Computed values

crystal & symmetry & case & observed & functional & remark & result \\
\hline
Mo2V2S3Te5 & #156 & - & - & r2SCAN+rVV10 & - & volume per atom 22 A^3/atom \\
WTa2Si2C5 & #160 & - & - & PET-OMAD-S (machine-learned potential) & - & volume per atom 12 A^3/atom \\
In3Al2Sb2As3 & #44 & (010) biaxial strain, ε = +1% & - & N12 & - & volume per atom 28 A^3/atom \\
PtGe2O4 & #14 & - & - & GW (G0W0@HSE06) & - & calculated electronic band gap 2.0 eV \\
ScSiS3 & #162 & - & - & LDA & - & GH 24.23 GPa; Young's modulus (Voigt–Reuss–Hill average) 60.41 GPa; elastic stiffness constant C11 130.0 GPa; elastic stiffness constant C12 30.48 GPa; elastic stiffness constant C13 11.40 GPa \\
LiFeBr2I2 & #5 & (001) biaxial strain, ε = +0.75% & - & HSEsol & - & me* 7.74 mₑ \\
Ti2NbSb & P4/mmm & - & - & GGA-PBEsol & without LO-TO splitting & highest Γ-point phonon frequency 258 cm^-1 \\
AuGaGeSe4 & #82 & - & - & r²SCAN & - & bulk modulus B 40 GPa \\
MnFe4Al3 & #123 & +2% [001] uniaxial strain, lateral dimensions fixed & - & GGA-PBEsol & doubtful: the run may have ended in a false, metastable or unconverged electronic or spin state & net magnetic moment μ 0.2 Bohr magnetons per atom \\
Hf2V & #12 & - & - & PET-OMat-S (machine-learned potential) & - & softest optical mode frequency at q = 0 (negative if unstable) 37.05 cm^-1 \\
Fe5Pt3 & #12 & - & - & r²SCAN & - & DOS near EF (about ±0.2 eV) 0.733 states/eV per atom; near-EF spin polarization -65.25 %; maximum spin magnetic moment on a single atom 3.089 μB \\
Na4CdAs2 & R-3m & -1.2% biaxial strain in the (0001) plane & - & evGW0@r2SCAN & - & calculated smallest direct gap 1.550 eV \\
Pb6S2SeTe3 & #47 & - & - & PET-OMAD-S (machine-learned potential) & - & volume per atom 30 A^3/atom \\
La4Zn4InSn3 & #6 & - & - & HISS & - & calculated electronic band gap 0.0 eV \\
Sc4IrAg2Zn & #166 & pressurized to 8 GPa & - & PET-MAD-S 1.6 (machine-learned potential) & - & volume per atom 17 A^3/atom \\
Ge2CdBr6 & P-31m & - & - & HSE & - & calculated electronic band gap 3.3 eV \\
CoPTe & #198 & - & - & PET-OMAD-S (machine-learned potential) & - & GH 88.23 GPa; Young's modulus (Voigt–Reuss–Hill average) 217.0 GPa; elastic stiffness constant C11 277.7 GPa; elastic stiffness constant C12 61.69 GPa; elastic stiffness constant C44 77.06 GPa; Poisson's ratio (Voigt–Reuss–Hill average) 0.230 \\
SnSiO3 & #13 & - & - & GGA-PBEsol & - & εs 15 \\
Rh2Pd3 & R-3m & - & - & rSCAN & - & calculated electronic band gap 0.0 eV \\
Ti2Ir & #227 & - & - & GGA-PBEsol & - & formation energy from the elements -0.6 eV per atom \\
NbAg3 & #225 & - & - & GGA-PBEsol & - & formation energy from the elements 0.3 eV per atom \\
NbNi2Rh3Al2 & #156 & - & - & PET-OMat-S (machine-learned potential) & - & bulk modulus B 182 GPa \\
cubic PdSe2 & - & pressurized to 4 GPa & PdSe2 (Pbca) at ambient pressure: volume = 21.20 Å³/atom (diffraction) & AM05 & - & volume per atom 19 A^3/atom \\
SbSeCl & #8 & - & - & SG4 & doubtful: it includes the strain energy of another functional's geometry & formation energy from the elements -0.5 eV per atom \\